{"compound": "LiCuHfBr6", "space_group": "R3", "method": "OFR2", "remark": "doubtful: the cell isn't fully relaxed", "hole mass (harmonic mean over directions) [m_e]": 1.724}
{"compound": "CaMgPt2Al", "space_group": "I-4m2, no. 119", "method": "HSE06", "bulk modulus [GPa]": 94}
{"compound": "In4AlAs4Sb", "space_group": "R3m, no. 160", "system": "sheared by +0.75% between the [1-100] and [11-20] axes", "method": "PBEsol", "lowest optical phonon at the zone centre (negative if imaginary) [cm⁻¹]": 30.12}
{"compound": "Sr2In2PAs", "space_group": "P-6m2", "method": "PET-OMat-S (machine-learned potential)", "volume [Å³ per atom]": 29.4}
{"compound": "Mg3Zn2O5", "space_group": "R-3m, no. 166", "system": "at 2 GPa", "method": "r2SCAN", "lattice constant a [Å]": 2.983, "lattice constant c [Å]": 36.40, "density [g/cm³]": 5.038, "mean distance to the nearest neighbour [Å]": 2.096, "shortest distance from Mg to its first shell of neighbours [Å]": 2.085, "longest distance from Mg to its first shell of neighbours [Å]": 2.101}
{"compound": "B2NP", "space_group": "R3m, no. 160", "system": "+1.5% isotropic strain within the (10-10) plane", "method": "r2SCAN", "lowest optical phonon at the zone centre (negative if imaginary) [cm⁻¹]": 310.1}
{"compound": "D022 VPt3", "space_group": "I4/mmm", "system": "+3% biaxial strain in the (100) plane", "observed": "unstrained VPt3 (I4/mmm): volume 14.36 Å³/atom (diffraction)", "method": "MACE-MPA-0 (machine-learned potential)", "volume [Å³ per atom]": 15.3}
{"compound": "tantalum pentoxide", "space_group": "Pmmn, no. 59", "system": "-0.8% isotropic strain within the (100) plane", "method": "PBEsol", "highest zone-centre vibration of the computed cell [cm⁻¹]": 1009, "energy relative to the unstrained cell [meV/atom]": 2.183, "mean in-plane stress, positive in tension [GPa]": -3.392}
{"compound": "MgZn3S4", "space_group": "P-43m, no. 215", "observed": "Zn0.75Mg0.25S (alloy, P63mc): band gap 3.95 eV (film, 300 K, optical transmission)", "method": "HSE06", "calculated band gap [eV]": 3.60}
{"compound": "Sb2N2TeSe", "space_group": "P-1, no. 2", "method": "HSE06+D3(BJ)", "remark": "doubtful: the cell isn't fully relaxed", "bulk modulus [GPa]": 9}
{"compound": "Ti6CuTe2", "space_group": "P-62m, no. 189", "method": "SG4", "formation energy [eV per atom]": -0.43}
{"compound": "CsYBiH", "space_group": "P3m1, no. 156", "system": "lattice parameters set to CsInBiH values", "method": "r2SCAN", "mean distance to the nearest neighbour [Å]": 2.496, "mean distance from the Y site to its first shell of neighbours [Å]": 2.048}
{"compound": "KAg3SnSe4", "space_group": "P-43m, no. 215", "method": "r2SCAN+D3(BJ)-ATM", "formation energy [eV per atom]": -0.36}
{"compound": "InAl3N2As2", "space_group": "P3m1", "system": "+1% biaxial strain in the (11-20) plane", "method": "r2SCAN", "density of states within about 0.2 eV of the Fermi level [states/eV per atom]": 0.060, "energy relative to the unstrained cell [meV/atom]": 1.882, "mean in-plane stress, positive in tension [GPa]": 1.706}
{"compound": "MgHgS2", "space_group": "Pmn21, no. 31", "method": "r2SCAN-L", "hole mass (harmonic mean over directions) [m_e]": 0.991}
{"compound": "In2GaSb3", "space_group": "P3m1, no. 156", "method": "HSE12", "calculated band gap [eV]": 0.39}
{"compound": "Ga3Al2N4P", "space_group": "Cm, no. 8", "method": "PBEsol", "hole mass (harmonic mean over directions) [m_e]": 0.380}
{"compound": "Bi2S2Se", "space_group": "R-3m, no. 166", "method": "HSE06+D3(BJ)", "lowest optical phonon at the zone centre (negative if imaginary) [cm⁻¹]": 46.00}
{"compound": "MgBi2O6", "space_group": "P42/mnm", "system": "+2% uniaxial strain along [001]", "observed": "unstrained MgBi2O6 (P42/mnm): band gap 1.8 eV (powder, optical band gap)", "method": "r2SCAN+rVV10", "calculated band gap [eV]": 0.00}
{"compound": "Te2SeSO8", "space_group": "Cm, no. 8", "method": "HSE06", "volume [Å³ per atom]": 15.8}
{"compound": "InGa6As5Sb2", "space_group": "Imm2, no. 44", "system": "+2% isotropic strain within the (001) plane", "method": "PET-OMAD-S (machine-learned potential)", "remark": "without LO-TO splitting", "highest zone-center phonon [cm⁻¹]": 247}
{"compound": "TaNbV3", "space_group": "Cm, no. 8", "system": "at 6 GPa", "method": "r2SCAN", "density of states within about 0.2 eV of the Fermi level [states/eV per atom]": 1.426}
{"compound": "Al4PAs2Sb", "space_group": "R3m, no. 160", "system": "+3% [0001] uniaxial strain", "method": "LDA", "volume [Å³ per atom]": 23.8}
{"compound": "FeB-type manganese monoboride", "system": "+2% isotropic strain within the (100) plane", "observed": "unstrained MnB (Pnma): volume 8.59 Å³/atom (300 K, diffraction)", "method": "PBEsol", "volume [Å³ per atom]": 8.3}
{"compound": "ZrZnSn2", "space_group": "P4/mmm, no. 123", "system": "lattice parameters set to ZrZnAl2 values", "method": "r2SCAN+SOC", "density of states within about 0.2 eV of the Fermi level [states/eV per atom]": 0.419, "mean Fermi velocity [10⁵ m/s]": 7.391}
{"compound": "InGa4Al3Sb8", "space_group": "R3m, no. 160", "method": "r2SCAN", "remark": "without LO-TO splitting", "highest zone-center phonon [cm⁻¹]": 327}
{"compound": "CrNi2", "space_group": "P63/mmc, no. 194", "method": "LDA", "formation energy [eV per atom]": 0.04}
{"compound": "YVS4", "space_group": "I41/amd, no. 141", "method": "PET-OMAD-S (machine-learned potential)", "shear modulus (Hill average) [GPa]": 17.53, "Young's modulus (Hill average) [GPa]": 47.74, "elastic constant C11 [GPa]": 100.7, "elastic constant C12 [GPa]": 21.82, "elastic constant C13 [GPa]": 39.76, "elastic constant C33 [GPa]": 119.6}
{"compound": "Ti3AuN", "space_group": "Pm-3m, no. 221", "system": "+1% isotropic strain within the (001) plane", "method": "HSE06", "remark": "without LO-TO splitting", "highest zone-center phonon [cm⁻¹]": 693}
{"compound": "ZnCrF6", "space_group": "R-3, no. 148", "method": "PBEsol", "volume [Å³ per atom]": 12.1}
{"compound": "Li12Bi3Sb", "space_group": "Pm-3m, no. 221", "method": "r2SCAN", "hole mass (harmonic mean over directions) [m_e]": 0.252, "energy of mixing from Li3Sb and Li3Bi in the Fm-3m structure [meV/atom]": 0.945}
{"compound": "RuNiAl2", "space_group": "Fm-3m, no. 225", "method": "PET-OMat-S (machine-learned potential)", "longitudinal speed of sound in a polycrystal [km/s]": 6.473, "transverse speed of sound in a polycrystal [km/s]": 3.477, "elastic Debye temperature [K]": 494.5}